Computed values

C1 Ga3 Ge1 N3 [Pm] / DFT (PBEsol) / static dielectric constant ε0: 10.9
Mg1 O1 Sc3 [Pm-3m] / SevenNet-l3i5 (machine-learned potential) / VRH shear modulus G: 37.27 GPa / polycrystalline Young's modulus (Hill): 99.55 GPa / stiffness matrix element C11: 139.3 GPa / stiffness matrix element C12: 81.85 GPa / stiffness matrix element C44: 44.38 GPa / Voigt-Reuss-Hill Poisson ratio ν_VRH: 0.336
GaSe (gallium(II) selenide) [C2/m] / rVV10 (remark: doubtful: it relaxed to a cell whose proportions differ from the given one's by over 8%) / largest normal-mode wavenumber at the simulation cell's Brillouin-zone center: 287.8 1/cm
K2NiF4-type Ca2SiO4 [I4/mmm], +4.5% shear strain between [001] and [100] / WC / calculated minimum direct energy gap: 5.088 eV
Ti2Ni [I4/mmm], -1.2% biaxial strain in the (001) plane / r2SCAN meta-GGA / perpendicular strain ε⊥ along the (001) normal: 1.643 %
Cd1 Se2 Te2 Zn3 [R3m], uniaxial [11-20] strain of +0.75% / HSE06 hybrid DFT / calculated minimum direct energy gap: 0.875 eV / strain energy: 0.283 meV atom⁻¹ / uniaxial tensile stress (negative in compression): 0.439 GPa
CuInO2 (copper indium oxide) [R-3m], lattice parameters set to CuTlO2 values / BEEF-vdW / min. optical phonon freq. at Γ (imag. as negative): 110.0 1/cm
Hf2 La1 Na1 O6 [R3] / rev-vdW-DF2 / formation energy per atom: -3.49 eV per atom
Ir1 Sc2 [I4/mmm] / r2SCAN meta-GGA / theoretical density: 7.765 g/cm³ / mean NN distance: 2.766 Å / length of lattice vector a: 3.120 Å / unit-cell parameter c: 12.39 Å / average distance from the Sc site to its 14 nearest neighbors: 3.267 Å
FeB (iron monoboride) [Cmcm], +2.4% biaxial (001) strain at constant perpendicular cell length / r²SCAN+rVV10 / net spin moment: 1.01 Bohr magnetons per atom [measured: unstrained FeB (Pnma): saturation moment per atom = 0.56 μB (extrapolated to 0 K)]
Ba1 Ca3 Zn2 [P4mm] / LDA (VWN) / density of states within about 0.2 eV of the Fermi energy: 0.858 states/eV per atom
Au2 Ba1 O4 [I41/a] / HISS+SOC / calculated band-gap energy: 3.97 eV
ZrSi2-type hafnium digermanide, (010)-plane biaxial strain: -4.5% / MACE-MPA-0 (machine-learned potential) / min. optical phonon freq. at Γ (imag. as negative): 74.16 1/cm
rock-salt CaO [Fm-3m], -0.8% biaxial strain in the (111) plane / DFT (PBEsol) / static dielectric constant ε0: 15.2 [measured: unstrained CaO (Fm-3m): static permittivity = 11.8 (ceramic, at 1 MHz)]
scheelite strontium tungsten oxide [I41/a] / TASK / calculated minimum direct energy gap: 5.557 eV
AlB2-type ScZn2 / DFT (PBEsol) / atomic volume: 16.7 A^3/atom
CaLaRh2 [Fm-3m] / SevenNet-0 (machine-learned potential) / VRH shear modulus G: 18.01 GPa / polycrystalline Young's modulus (Hill): 49.75 GPa / stiffness matrix element C11: 97.89 GPa / stiffness matrix element C12: 56.16 GPa / stiffness matrix element C44: 16.32 GPa / Voigt-Reuss-Hill Poisson ratio ν_VRH: 0.382
wurtzite SiGe [P63mc], at 6 GPa / ωB97X / calculated minimum direct energy gap: 5.704 eV
Al1 C1 Hf2 [R-3m] / PET-OMAD-S (machine-learned potential) / atomic volume: 16.3 A^3/atom
C4 Mo1 Ta2 W1 [P3m1] / SCAN (remark: doubtful: it includes the strain energy of another functional's geometry) / formation energy per atom: -0.09 eV per atom
Bi4S3 [R-3m] / r²SCAN+D3(BJ) / min. optical phonon freq. at Γ (imag. as negative): 14.04 1/cm
Ge1 Li1 Os1 V1 [F-43m], lattice parameters set to LiVOsSi values / HSE06 hybrid DFT / calculated minimum direct energy gap: 1.617 eV
I5 In2 K3 [I4/mmm] / DFT-LDA (remark: doubtful: it includes the strain energy of another functional's geometry) / formation energy per atom: -1.29 eV per atom
t-hafnium dioxide, uniaxial [110] strain of -1% / HSE06 hybrid DFT / calculated minimum direct energy gap: 6.369 eV [measured: unstrained HfO2 (monoclinic, P21/c): smallest direct gap = 5.61 eV (powder, 300 K, diffuse reflectance)]
B1 Ba1 Cd1 F1 O3 [P-6] / DFT-LDA / formation energy per atom: -2.89 eV per atom
Ti5Rh [P4/mmm] / PET-OMAD-S (machine-learned potential) / min. optical phonon freq. at Γ (imag. as negative): 107.8 1/cm
Al2 Ga1 P3 [Cmc21] / r2SCAN meta-GGA (remark: without LO-TO splitting) / highest phonon wavenumber at q = 0 (without LO–TO splitting): 451 1/cm
Pt2 S5 Se1 Zr1 [P3m1] / HSE06+D3(BJ) (remark: doubtful: the gap is so narrow that the bands may be crossed or inverted) / calculated band-gap energy: 0.09 eV
S2 Sc1 Tl1 [R-3m] / r2SCAN meta-GGA / formation energy per atom: -1.60 eV per atom
Al4 Ga2 La1 Zn1 [P4/mmm] / r²SCAN+SOC / density of states within about 0.2 eV of the Fermi energy: 0.321 states/eV per atom
HgSe (mercuric selenide) [P3221], uniaxial [1-100] strain of -2.25% / HSE06 hybrid DFT / length of lattice vector a: 4.467 Å / unit-cell parameter c: 9.952 Å / theoretical density: 7.982 g/cm³ [measured: unstrained HgSe (tiemannite, F-43m): density = 8.266 g/cm³]
Cl1 I1 Te1 [P1] / optPBE-vdW / min. optical phonon freq. at Γ (imag. as negative): 22.53 1/cm